LaGa2 (P6/mmm): calculated and measured properties

Band gap
- calculated, vdW-DF2: 0.00 eV
- calculated, SG4: 0.00 eV
- calculated, DFT-PBEsol: 0.00 eV
- calculated, SCAN: 0.00 eV
- calculated, DFT-HSE06: 0.00 eV
- calculated, GW (G₀W₀@PBEsol): 0.00 eV
- calculated, revTPSS: 0.00 eV
- calculated, optB88-vdW: 0.00 eV
- calculated, DFT-r2SCAN: 0.00 eV
- calculated, revPBE: 0.00 eV
- calculated, DFT-PBE: 0.00 eV
- calculated, RPBE: 0.00 eV
- calculated, DFT (LDA): 0.00 eV
- calculated, r2SCAN+D3(BJ): 0.00 eV
- measured: 0 eV (a metal, no gap)

Melting point
- calculated, DFT-PBEsol: 1620 K
- measured: 1450 °C, or 1723 K (congruent)

Lattice constant c
- calculated, DFT-r2SCAN: 4.493 Å
- calculated, DFT-PBE: 4.454 Å
- calculated, DFT-PBEsol: 4.376 Å
- measured: 4.427 Å (C32)
- measured: 4.396 Å (AlB2 type)
- measured: 4.4 Å (AlB2 type)
- measured: 4.416 Å (AlB2 type)

Volume
- calculated, AM05: 23.08 Å³/atom
- calculated, PBE+rVV10L: 23.79 Å³/atom
- calculated, DFT (LDA): 22.56 Å³/atom
- calculated, SG4: 23.03 Å³/atom
- calculated, WC: 23.17 Å³/atom
- calculated, DFT-PBE: 24.26 Å³/atom
- calculated, optB88-vdW: 23.93 Å³/atom
- calculated, DFT-PBEsol: 23.08 Å³/atom
- calculated, DFT-HSE06: 23.98 Å³/atom
- calculated, r2SCAN+rVV10: 23.62 Å³/atom
- calculated, r2SCAN+SOC: 23.91 Å³/atom
- calculated, TPSS: 23.51 Å³/atom
- calculated, PBE+D3: 23.57 Å³/atom
- calculated, DFT-r2SCAN: 23.92 Å³/atom
- measured: 23.72 Å³/atom (293 K, diffraction)
- measured: 23.71 Å³/atom (diffraction)

Lattice constant a
- calculated, DFT-PBE: 4.332 Å
- calculated, DFT-PBEsol: 4.274 Å
- calculated, DFT-r2SCAN: 4.294 Å
- measured: 4.32 Å (AlB2 type)
- measured: 4.329 Å (hexagonal)
- measured: 4.309 Å (293 K, diffraction)
- measured: 4.33 Å (AlB2 type (C32))

Formation energy
- calculated, revPBE: -0.694 eV/atom
- calculated, TPSS: -0.735 eV/atom
- calculated, PET-OMAD-S (machine-learned potential): -0.642 eV/atom
- calculated, DFT-PBE: -0.701 eV/atom
- calculated, RPA@r2SCAN: -0.779 eV/atom
- calculated, SevenNet-0 (machine-learned potential): -0.706 eV/atom
- calculated, optB88-vdW: -0.719 eV/atom
- calculated, DFT-PBEsol: -0.722 eV/atom
- calculated, PET-OMat-S (machine-learned potential): -0.696 eV/atom
- calculated, DFT-r2SCAN: -0.82 eV/atom
- calculated, DFT (LDA): -0.713 eV/atom
- calculated, MACE-MPA-0 (machine-learned potential): -0.721 eV/atom
- calculated, revTPSS: -0.762 eV/atom
- calculated, vdW-DF2: -0.581 eV/atom
- measured: -207.6 kJ/mol, or -0.7172 eV/atom (formation enthalpy, 298 K, direct synthesis calorimetry)
- measured: -208 kJ/mol, or -0.717 eV per atom (formation enthalpy, give or take 0.025, by direct synthesis calorimetry)